compound, space group, system, functional, remark, result, expt.
SnGeSi, No. 8, "(010)-oriented surface, hydrogen-terminated film, 6.3 Å thick", DFT (PBE), -, nucleus-to-nucleus film thickness excluding hydrogen atoms 4.222 angstrom; d_min (non-H atoms only) 2.414 angstrom, -
NaLiTaNbO6, No. 146, -, DFT (PBEsol), -, heat of formation -2.73 eV atom⁻¹, -
InGaZnO4, R3m, "(11-20) surface, 6.6 Å film", revPBE+D3(BJ), doubtful: it includes the strain energy of another functional's geometry, surface energy per unit area 1.35 J/m², -
hexagonal mercury oxide, -, "nitrogen replacing oxygen (N(O)), -0.75% biaxial strain in the (0001) plane, 1/12 doping", PBE+D3(BJ), -, a 3.622 angstrom; length of lattice vector c 8.857 angstrom; average bond length at the dopant site (2 nearest neighbors) 2.078 angstrom; ΔV_atom/V_atom -0.092 %, -
HfZrN2, No. 59, -, DFT (PBE), -, min. optical phonon freq. at Γ (imag. as negative) 138.9 1/cm, -
InGaPAs, No. 1, "neutral gallium self-interstitial (Ga(i)), relative to the pure elements, supercell of 24 atoms", DFT (PBEsol), doubtful, formation energy E_f 2.08 eV, -
dilead trioxide, No. 14, -, HSE06@PBE, -, computed E_gap 1.78 eV, -
ScOs2, No. 194, -, DFT (r2SCAN), -, a 5.167 angstrom; length of lattice vector c 8.590 angstrom, "a = 5.188, c = 8.505 Å (MgZn2 type (C14))"
hexagonal lanthanum(III) chloride, -, "(0001)-oriented surface, 8.8-Å-thick slab", hybrid DFT (HSE06), -, computed minimum direct band gap 5.831 eV, bulk LaCl3 (P63/m): band gap 7.0 eV
Pb2SnSeTe2, No. 44, -, DFT (r2SCAN), -, heat of formation -0.47 eV atom⁻¹, -
LiBGeO4, I-4, "(100) surface, 4.5 Å film", DFT (PBEsol), -, electron affinity 4.97 eV, -
carbon, No. 166, -, rVV10, -, volume per atom 9.1 Å³ per atom, C (Fd-3m): volume 5.67 Å³/atom (diffraction)
MgGaN, No. 129, -, SevenNet-l3i5 (machine-learned potential), without LO-TO splitting, top zone-centre optical mode 430 1/cm, -
Si3GeSn2, No. 156, "(11-20)-oriented surface, hydrogen-terminated film, 4.1 Å thick", PBE+D3, doubtful: it includes the strain energy of another functional's geometry, surface energy referenced to the bulk and molecular H2 0.298 J/m², -
LaPd2Sb2, No. 129, -, DFT (PBEsol), -, computed E_gap 0.00 eV, "band gap 0 eV (a metal, no gap)"
FeCoPtNi9, No. 156, -, EAM (force field), -, volume per atom 11.1 Å³ per atom, -
Ge2ZrTiO6, No. 107, -, MACE-MPA-0 (machine-learned potential), -, volume per atom 14.2 Å³ per atom, -
CoPtAgAl, No. 216, "(110)-oriented surface, 6.4-Å-thick slab", DFT (r2SCAN), doubtful: it includes the strain energy of another functional's geometry, surface energy per unit area 1.33 J/m², -
In4GaPAs4, Imm2, -, DFT (PBEsol), without LO-TO splitting, top zone-centre optical mode 310 1/cm, -
InGaN2, No. 26, "neutral missing gallium atom (V(Ga)), 32 atoms/cell", DFT (PBEsol), -, computed largest energy gap near the Fermi level 0.340 eV; computed energy gap between occupied and unoccupied states 0.082 eV, "In0.5Ga0.5N (alloy, wurtzite, P63mc): band gap 1.75 eV (film, 295 K, optical absorption)"
La2OS2, No. 62, -, SevenNet-l3i5 (machine-learned potential), -, heat of formation -2.69 eV atom⁻¹, -
KFe2As2, I4/mmm, "(101) surface, 7.2 Å film", DFT (PBE), -, total magnetic moment per atom 0.66 Bohr magnetons per atom, -
PbSiSe3, No. 160, "gallium replacing lead (Ga(Pb)), 14.3% Ga substitution", rev-vdW-DF2, -, a 3.668 angstrom; length of lattice vector c 32.79 angstrom; average bond length at the dopant site (3 nearest neighbors) 2.332 angstrom; ΔV_atom/V_atom 0.793 %, -
Cr2SeTe, No. 164, -, DFT (PBE), -, a 3.954 angstrom; length of lattice vector c 12.61 angstrom, -
PtCoFe6, No. 166, "neutral iron-on-platinum antisite (Fe(Pt)), 32 atoms/cell", DFT (r2SCAN), -, average DOS within approximately ±0.4 eV of the Fermi level 0.412 states/eV per atom; spin polarization ratio near the Fermi energy -36.85 %; total spin magnetic moment of the cell 77.44 Bohr magnetons; largest on-site spin moment 2.981 Bohr magnetons, -
GeSi5N8, No. 82, "neutral missing silicon atom (V(Si)) (site 1 of 2), 28 atoms/cell", DFT (PBE), -, total spin magnetic moment of the cell 4 Bohr magnetons; largest on-site spin moment 0.436 Bohr magnetons, -
In3AlN4, No. 6, -, DFT (r2SCAN), -, a 5.556 angstrom; b-axis lattice constant 3.418 angstrom; length of lattice vector c 5.973 angstrom, -
MgSnO2, Pm, "In substituting for Mg (site 2 of 3), 1 in 6", r²SCAN+rVV10, -, total spin magnetic moment of the cell 1 Bohr magnetons; largest on-site spin moment 0.079 Bohr magnetons, -
ZrTiSe4, -, freestanding sheet, DFT (PBE), -, a 3.675 angstrom; b-axis lattice constant 6.367 angstrom; mean NN distance 2.606 angstrom; separation of the outermost nuclei along the surface normal 3.181 angstrom; mean interatomic distance between selenium and its 3 nearest neighbouring atoms 2.637 angstrom, -
Bi2Sb2STe5, No. 8, "(010)-oriented surface, 6.4-Å-thick slab", DFT (r2SCAN), doubtful: it includes the strain energy of another functional's geometry, surface energy per unit area 0.37 J/m², -
iridium dioxide, No. 205, "(110)-oriented surface, 3.4-Å-thick slab", MACE-MPA-0 (machine-learned potential), -, surface energy per unit area 1.48 J/m², -
Be2Ir4GaAl, No. 166, "germanium replacing aluminum (Ge(Al)), site fraction 1/4", TPSS, "doubtful: the average over energy may be far from the value at the Fermi level itself, and can even change the other way", average DOS within approximately ±0.4 eV of the Fermi level 0.230 states/eV per atom, -